r²SCANh predicts that Cu2SrSiSe4 (No. 5) has a volume of 24 A^3/atom.
DFT-r2SCAN gives Ru2B3 (P63/mmc) a volume of 9 A^3/atom. In the lab, it shows a volume of 9.36 Å³/atom (diffraction).
HSE06+D3 gives NiMo13S26 (R3) a volume of 17 A^3/atom.
r²SCAN+U gives CuCoO2 (C2/m) a volume of 10 A^3/atom. As measured, CuCoO2 (R-3m) has a volume of 10.05 Å³/atom (diffraction).
DFT-r2SCAN gives Nb12As4O (No. 121) (ISPIN = 1) a volume of 17 A^3/atom.
DFT-r2SCAN gives Cr7C5 (No. 12) a volume of 10 A^3/atom.
r²SCAN+U gives palmierite-type V2Sr3O8 a volume of 14 A^3/atom. In the lab, it shows a volume of 14.10 Å³/atom (diffraction).
DFT-r2SCAN gives Hf2HgS4 (No. 164) a volume of 25 A^3/atom.